Calculated properties

DFT-r2SCAN predicts that TiAu<sub>3</sub>Zn<sub>2</sub> (P4/mmm) has a total magnetic moment per atom of 0.00 μB per atom.
r2SCAN+U predicts that Li<sub>3</sub>CoMn<sub>2</sub>O<sub>6</sub> (C2) has a total magnetic moment per atom of 0.00 μB per atom.
DFT-r2SCAN predicts that Ni<sub>15</sub>Cu<sub>4</sub>Ge (P4/mmm) has a total magnetic moment per atom of 0.38 μB per atom.
r2SCAN+U+rVV10 gives MgMn<sub>4</sub>Cr<sub>2</sub>O<sub>12</sub> (C2) a total magnetic moment per atom of 0.95 μB per atom.
r2SCAN+U gives CeUVO<sub>6</sub> (P-31c) a total magnetic moment per atom of 0.33 μB per atom.
r2SCAN+rVV10 gives LiGaPaBr<sub>6</sub> (P-31c) a total magnetic moment per atom of 0.11 μB per atom.
DFT-r2SCAN gives Ce(SH)<sub>2</sub>Cl (P2<sub>1</sub>/m) a total magnetic moment per atom of 0.00 μB per atom.
DFT-r2SCAN predicts that Ag3 Cl12 Li4 Rb1 (Im3̄, cubic) has a total magnetic moment per atom of 0.10 μB per atom.
r2SCAN+rVV10 predicts that TlOsBr<sub>6</sub> (C2/c) has a total magnetic moment per atom of 0.00 μB per atom.
DFT-r2SCAN predicts that Al1 Mn1 Na2 S4 (I4̄, tetragonal) has a total magnetic moment per atom of 0.00 μB per atom.
r2SCAN+rVV10 predicts that Tl<sub>3</sub>Ce<sub>2</sub>NpS<sub>6</sub> (C2/m) has a total magnetic moment per atom of 0.50 μB per atom.
DFT-r2SCAN predicts that Sr<sub>12</sub>InGa<sub>6</sub> (Im-3) has a total magnetic moment per atom of 0.19 μB per atom.
DFT-r2SCAN predicts that Fe<sub>2</sub>Ni<sub>2</sub>Ir<sub>5</sub> (C2/m) has a total magnetic moment per atom of 0.00 μB per atom.
DFT-r2SCAN predicts that KCoHfS<sub>3</sub> (P2<sub>1</sub>/m) has a total magnetic moment per atom of 0.00 μB per atom.
DFT-r2SCAN predicts that SrCuZnF<sub>6</sub> (C2) has a total magnetic moment per atom of 0.11 μB per atom.
As measured, EuLu2O4 (Pnma) has a saturation moment per atom of 1 μB (powder, in a saturating field, 1.8 K, SQUID magnetization to 5 T). DFT-r2SCAN gives EuLu<sub>2</sub>O<sub>4</sub> (Pnma) a total magnetic moment per atom of 0.00 μB per atom.
DFT-r2SCAN gives Lu<sub>2</sub>CuO<sub>4</sub> (I4/mmm) a total magnetic moment per atom of 0.00 μB per atom.
r2SCAN+rVV10 predicts that C<sub>10</sub>H<sub>11</sub>Br<sub>3</sub>N<sub>4</sub>NiO (P-1) has a total magnetic moment per atom of 0.07 μB per atom.
DFT-r2SCAN gives Sr<sub>6</sub>Zn<sub>2</sub>N (P2<sub>1</sub>/c) a total magnetic moment per atom of 0.00 μB per atom.
r2SCAN+U predicts that Tl<sub>2</sub>AcPuO<sub>6</sub> (C2/m) has a total magnetic moment per atom of 0.00 μB per atom.
r2SCAN+U gives Ra<sub>2</sub>NiTaO<sub>6</sub> (Fm-3m) a total magnetic moment per atom of 0.10 μB per atom.
DFT-r2SCAN predicts that TiZn (Pmma) has a total magnetic moment per atom of 0.00 μB per atom.
DFT-r2SCAN predicts that LiCeSbO (P4/nmm) has a total magnetic moment per atom of 0.00 μB per atom.
DFT-r2SCAN predicts that VPtAl<sub>2</sub> (P4/mmm) has a total magnetic moment per atom of 0.00 μB per atom.